Calculations on orthorhombic AgInS$_{2}$ in Pmn2$_{1}$, no. 31 with r2SCAN meta-GGA yield a V/N of 25.0 A^3/atom. In the lab, AgInS2 (R-3m) shows a volume of 19.76 Å³/atom (diffraction). Calculations on fcc Ru with LAK yield a V/N of 14.1 A^3/atom. As measured, Ru (P63/mmc) has a volume of 13.55 Å³/atom (diffraction).